Calculated properties

Li2CoSn [P-3m1, #164] by GGA-PBE -> mean atomic volume 16.6 Å³ per atom
Fe2CoNiB4 [Pm, #6], +1% biaxial strain parallel to (010) by MACE-MPA-0 (machine-learned potential) -> strain energy per atom 1.357 meV atom⁻¹, half-trace of the in-plane stress tensor (compression negative) 2.742 GPa
AgLiSb2F12 [R-3m], at 2.5 GPa by GGA-PBEsol -> mean atomic volume 16.2 Å³ per atom
MoCrSi2 [P21, #4], -0.8% biaxial strain parallel to (100) by GGA-PBEsol -> mean atomic volume 12.9 Å³ per atom
GaAl [R-3m], -3% biaxial strain in the (10-10) plane by LDA (remark: doubtful) -> strain energy per atom 4.268 meV atom⁻¹
MgCdW2O8 [P2] by GGA-PBEsol -> mean atomic volume 11.8 Å³ per atom
Fe3Sn [Pm-3m, #221], with the lattice vectors of Fe3Ga by LDA (VWN) -> density of states within about 0.2 eV of the Fermi energy 0.931 states/eV per atom, average Fermi velocity 1.977 10⁵ m/s, spin polarization ratio near the Fermi energy -65.40 %, largest on-site spin moment 2.046 μB; vs measured: unstrained Fe3Sn (P63/mmc): ordered moment = 2.27 μB (single crystal, for Fe, 2 K, SQUID saturation magnetisation per Fe)
MgAgZn2 [Fm-3m, #225] by GGA-PBEsol -> density of states within about 0.2 eV of the Fermi energy 0.241 states/eV per atom, average Fermi velocity 12.68 10⁵ m/s
InAl2GaS6 [Cm] by HSE06@PBE -> calculated minimum direct energy gap 1.867 eV
gallium arsenide (GaAs) by GGA-PBEsol -> mean atomic volume 23.2 Å³ per atom; vs measured: volume = 22.59 Å³/atom (diffraction)
SiSn [P3m1] by GGA-PBEsol (remark: without LO-TO splitting) -> top zone-centre optical mode 443 cm^-1
ordered GaSe0.75S0.25 [P3m1, #156], uniaxial ε_[1-100] = +2%, ε⊥ = 0 by PBE+D3(BJ) -> calculated VBM–CBM gap 0.72 eV
CdSn2As2 [R-3m, #166] by PET-MAD-S 1.6 (machine-learned potential) -> elastic stiffness c44 7.54 GPa, isotropic Poisson ratio (VRH) 0.360, longitudinal sound speed in the polycrystalline material 3.227 km/s, isotropic aggregate VS 1.510 km/s, Debye temperature derived from elastic moduli 173.6 K
ordered PbS0.5Se0.5 [R-3m, #166] by GGA-PBEsol -> mean atomic volume 27.0 Å³ per atom
Au2GeP2 [Cmcm, #63], with the lattice vectors of Au2PbP2 by r²SCAN (remark: without LO-TO splitting) -> top zone-centre optical mode 520 cm^-1
ordered Ti0.5Zr0.5N [P-6m2, #187] by GGA-PBEsol -> mean atomic volume 10.8 Å³ per atom